Computed values

rock-salt ScSb (Fm-3m), (100) surface | r2SCAN+rVV10 | vacuum work function 4.33 eV
TbVO3 (Pnma, No. 62) | r2SCAN+rVV10 | bulk modulus 208 GPa
Hg2CdZnS4 (I-42m, No. 121) | hybrid DFT (HSE06) | theoretical smallest valence-to-conduction band separation at the same k-point 1.40 eV
Hg6Tl2Te (C2/c, No. 15) | DFT (r2SCAN) | theoretical bandgap 0.16 eV
HoRh4Si2 (Pnma, No. 62), (101) facet | DFT (r2SCAN) | surface energy 2.00 J m-2
Ca5Al2Si3O14 (P1, No. 1), (10-1) facet | DFT (r2SCAN) | surface energy 1.09 J m-2
ZrOsGe (P-62m, No. 189), (11-21) facet | RPBE | RPBE ΔE_ads(*H) -1.021 eV
Cs2CaF4 (I4/mmm, No. 139) | EOM-CCSD | average transition energy of the F-center absorption band at the EOM-CCSD level 3.02 eV | position of the lowest-energy component of the F-center band from equation-of-motion CCSD 2.844 eV | F-centre absorption band splitting by equation-of-motion CCSD 0.54 eV
zircon-type thulium vanadate, (100) facet | DFT (r2SCAN) | H adsorption energy at an anion site 0.21 eV
Bi2Ge3O9 (P63/m), Te on Ge's site | the study of a defect in HSE06 (with r2SCAN's lattice and size correction) | donor level below the CBM (HSE06) 3.19 eV | HSE06 depth of the defect's deepest level from the nearer band edge 1.44 eV
Co2Rh3 (R-3m, No. 166) | DFT (r2SCAN) | formation energy per atom 0.04 eV per atom
SmNiZn2 (Cmcm, No. 63), (170) facet, spin-unpolarized | DFT (r2SCAN) | vacuum work function 3.26 eV
cubic zinc nitride | DFT (r2SCAN) | theoretical bandgap 0.12 eV [observed: Zn3N2 (cubic, Ia-3): band gap 1.23 eV (film)]
Ta11WSi24 (C2, No. 5) | DFT (r2SCAN) | modulus of elasticity in shear 157 GPa | tensile modulus 374 GPa
Sr8Hf7VN16 (C2/m), (010) surface | DFT (r2SCAN) | surface energy 1.15 J m-2
CdTe (cadmium telluride), (110) facet, against: water | r2SCAN+rVV10 | semi-local DFT ionization potential (IP) 5.53 eV | electron affinity at the semilocal level 4.41 eV [observed: ionisation energy 5.78 eV ((110) face, photothreshold); CdTe (cubic, F-43m): electron affinity 4.28 eV]
Mn3Ge2 (R-3m, No. 166), (0001) facet | RPBE | RPBE ΔE_ads(*H) -0.78 eV | ΔE_ads(OH) at the RPBE level -0.69 eV | DFT-RPBE adsorption energy of atomic hydrogen minus that of OH -0.10 eV
orthorhombic LuAP, (001) facet | DFT (r2SCAN) | surface energy 1.88 J m-2
BaZnAsF (P4/nmm, No. 129) | r2SCANh | magnetic moment 0.00 μ_B/atom
CuSi2P3 (Cc, No. 9), (010) facet | HSE06, as a correction to r2SCAN+rVV10 | HSE06 ionization potential 5.19 eV | HSE06 electron affinity 4.22 eV
ThSnPo (P4/nmm, No. 129) | hybrid DFT (HSE06) | theoretical bandgap 0.00 eV
Rb2ZrSe3 (C2/c) | r2SCAN+rVV10 | density 4.07 g/cm³ | E_hull (compound itself excluded from the hull) -60 meV per atom | energy of cohesion 4.21 eV per atom
CaCd4Te5 (P3m1, No. 156) | G0W0 from r2SCAN (with r2SCAN's spin-orbit coupling added) | theoretical lowest direct energy gap at the G0W0 level including spin–orbit interaction 1.69 eV | lowest direct bandgap relative to the fundamental bandgap (one-shot GW with spin-orbit interaction) 0.00 eV
YMg2Ga4 (C2/c) | DFT (r2SCAN) | magnetic moment 0.00 μ_B/atom
Pr3CdN (Pm-3m) | DFT (r2SCAN) (remark: 4f moments left out) | magnetic moment 0.00 μ_B/atom
YMoN3 (C2/c, No. 15), Hf_Mo defect | the study of a defect (r2SCAN, against HSE06's band edges) | formation energy of the defect with the Fermi level at mid-gap, under growth conditions that favour it 3.14 eV | formation energy of the defect on its preferred site (Fermi level at midgap, most favourable chemical potentials) 3.14 eV
MnTa4C2S4 (R-3m), (0001) surface, slab: large | the study of adsorption in HSE06 (starting from r2SCAN+rVV10's structures) | ΔE_ads(CO) at the HSE06 level 0.01 eV
Bi3InTa4O16 (P1, No. 1) | r2SCAN+rVV10 | cell volume per atom 13.0 Å³ per atom
Ta3Os2 (I4/mmm) | DFT (r2SCAN) | cell volume per atom 16.4 Å³ per atom
CsMo3Cl7 (P-31c), (10-12) surface | r2SCAN+U+rVV10 | surface energy 0.20 J m-2
Y3Pd2 (R-3, No. 148), (0001) facet | DFT (r2SCAN) (remark: on (0001), C next to Y, H to Pd and Y) | ΔE‡_diss from CH4(g) (r²SCAN) 0.543 eV | dissociation barrier of adsorbed CH4 (r2SCAN) 0.77 eV | CH4 dissociation TS energy (r2SCAN) 0.54 eV | E_ads(dissociated CH4, adjacent fragments, r2SCAN) -0.98 eV
Ni2ZnGa (Fm-3m, No. 225) | DFT (r2SCAN) | cell volume per atom 11.7 Å³ per atom